Li2ClI [P3m1]
functional: PBE0
computed band gap: 5.57 eV

tetragonal SnBi₂Se₄ [I4̄m2]
functional: HSE
computed band gap: 0.00 eV

orthorhombic Cs₂PbZnBr₆ [Pmm2], pressure: 3 GPa
functional: GGA-PBE
computed band gap: 1.98 eV

trigonal Mg₂CdZnS₄ [P3m1]
functional: GGA-PBEsol
computed band gap: 1.87 eV

In2GaP2As [I-4m2]
functional: GGA-PBE
computed band gap: 0.48 eV

rhombohedral magnesium metastannate (MgSnO₃) [R3m], +2% equibiaxial strain in (0001), other strain components zero
functional: rev-vdW-DF2
computed band gap: 0.00 eV
observed: MgSnO3 (phase not stated): optical gap = 3.38 eV (film, direct allowed, spray-deposited from 1:1 Mg:Sn solution, annealed at 500 C, Tauc plot)

triclinic Na₂H₄NiSe₂O₁₀ [P1̄], (100) in-plane biaxial strain of +1%
functional: mBJ
computed band gap: 5.11 eV

TmCuAs2 [P4/nmm]
functional: GGA-PBE
remark: not the ground state
computed band gap: 0.00 eV

rhombohedral CuAg₇O₄ [R3̄m], +2% equibiaxial strain in (101̄0), other strain components zero
functional: GGA-PBE
remark: doubtful: the gap is so narrow that the bands may be crossed or inverted
computed band gap: 0.03 eV

AgIn [P-6m2]
functional: AM05
computed band gap: 0.00 eV

In₆Se₅S, free-standing 2D crystal, +2.4% in-plane biaxial strain
functional: HSE06@PBE
computed band gap: 1.99 eV

trigonal MgZn₃O₄ [P3m1], uniaxially strained by -3% along [0001]
functional: GGA-PBE
computed band gap: 1.38 eV
observed: Mg0.25Zn0.75O (alloy, wurtzite, P63mc): band gap = 3.8 eV (film, 300 K, optical absorption)

CdTeMoO6 [P-421m], -4.5% biaxial strain in the (001) plane
functional: HSE06@PBE
computed band gap: 4.25 eV
observed: unstrained CdTeMoO6 (tetragonal, P-421m): band gap = 3.59 eV

hexagonal trisodium antimonide
functional: GW (G₀W₀@PBEsol)
computed band gap: 0.93 eV
observed: band gap = 1.1 eV (hexagonal, Na3As type, n-type)

trigonal MgCd₃Zn₄O₈ [P3m1], (0001) in-plane biaxial strain of -2%
functional: revPBE+D3(BJ)
computed band gap: 0.53 eV

hexagonal boron nitride (BN) [P6̄m2]
functional: DFT-LDA
computed band gap: 4.19 eV
observed: optical gap = 6.04 eV (deep-UV cryogenic micro-photoluminescence of the exciton)

Ba2ZrSnO6 [P4/mmm], +0.5% biaxial strain in the (001) plane
functional: HSE06@PBE
computed band gap: 3.91 eV
observed: unstrained BaZr0.5Sn0.5O3 (alloy, Pm-3m): band gap = 4.2 eV (UV-vis diffuse reflectance at room temperature)

HfSnO4 [P-4m2]
functional: HSE06@PBE
computed band gap: 3.38 eV

tetragonal tantalum monoarsenide (TaAs) [I4₁md]
functional: HSE
computed band gap: 0.00 eV

tetragonal Ba₂HgH₆ [I4/mmm]
functional: GGA-PBEsol
remark: doubtful: the gap is so narrow that the bands may be crossed or inverted
computed band gap: 0.12 eV

tetragonal RbCuTe [P4/nmm], (001) in-plane biaxial strain of +0.5%
functional: PBE+SOC
computed band gap: 0.38 eV

wurtzite CuI [P63mc], +2% uniaxial strain along [0001]
functional: AM05
computed band gap: 1.19 eV
observed: unstrained CuI (zincblende, F-43m): band gap = 3.1 eV

alpha-quartz silicon dioxide [P3₁21], uniaxially strained by -2% along [0001]
functional: PBE0@PBE
computed band gap: 8.47 eV
observed: unstrained SiO2 (hexagonal, P3121): band gap = 8.9 eV (direct)

rhombohedral CoNi₂Al [R3̄m]
functional: GGA-PBE
computed band gap: 0.00 eV